First-principles data

Crystal & Symmetry & System & Method & Remark & Calculated bandgap [eV] & experimental value \\
\hline
NiAl15Ge16O48 & C2 & - & HSE06 & - & 2.31 & - \\
hexagonal ZnTi$_2$N & No. 194 & - & HSE06 & - & 0.00 & - \\
monoclinic HAs$_3$O$_6$ & No. 14 & - & HSE06 & - & 5.47 & - \\
monoclinic Ba$_2$CaB$_2$O$_6$ & No. 12 & - & HSE06 & - & 5.84 & - \\
Ti4SnO10 & P1 & no spin & r2SCAN & - & 2.36 & - \\
orthorhombic AlZnAsS & No. 31 & - & HSE06 & - & 2.55 & - \\
hexagonal CdS & No. 186 & - & r2SCAN+rVV10 & - & 1.53 & CdS (phase not stated): band gap = 2.42 eV (direct, bulk) \\
rhombohedral ordered Mg$_{0.8}$Hg$_{0.2}$S & No. 160 & - & DD-r2SCANH with spin-orbit coupling & - & 3.02 & - \\
layered RhLiO$_2$ & No. 166 & - & HSE06 & - & 3.38 & - \\
AlLiSe2 & I-42d, no. 122 & - & G0W0 with spin-orbit coupling & - & 4.81 & AlLiSe2 (Pna21): band gap = 3.6 eV (powder, optical band gap) \\
Bi4As2Se3 & P-3m1 & - & HSE06 & without spin-orbit coupling & 0.68 & - \\
orthorhombic SnS & No. 31 & - & HSE06 & - & 1.25 & SnS (Pnma): band gap = 1.1 eV \\
Pb16CrTi15O48 & I4/mmm & - & r2SCANh & - & 1.32 & - \\
monoclinic TaSr$_3$O$_6$ & No. 14 & - & HSE06 & - & 0.33 & - \\
monoclinic NH$_4$ScAs$_2$O$_7$ & No. 14 & - & HSE06 & - & 5.95 & - \\
BaZn2P2 & Pnma & - & HSE06 & - & 0.89 & - \\
rhombohedral Y$_2$OBr$_2$ & No. 166 & - & vdW-DF3-opt2 & - & 0.00 & - \\
triclinic ordered YGa$_{1.5}$Al$_{1.5}$B$_4$O$_{12}$ & No. 1 & - & HSE06 & - & 7.13 & - \\
hexagonal PtAc$_2$Te & No. 194 & - & HSE06 & - & 0.00 & - \\
AgMg2AlSe4 & Pmn21 & - & G0W0 with spin-orbit coupling & - & 3.56 & - \\
rhombohedral AlZnSbTe & No. 160 & - & HSE06 & - & 1.91 & - \\
Ca2Hf3O8 & C2/m & - & HSE06 & - & 5.84 & - \\
trigonal Nb$_3$SeI$_3$Br$_4$ & No. 156 & - & rev-vdW-DF2 & - & 0.66 & - \\
cubic V$_2$ZrO$_7$ & No. 205 & - & HSE06 & - & 4.14 & optical gap = 2.05 eV (ceramic, 298 K, UV-vis absorption) \\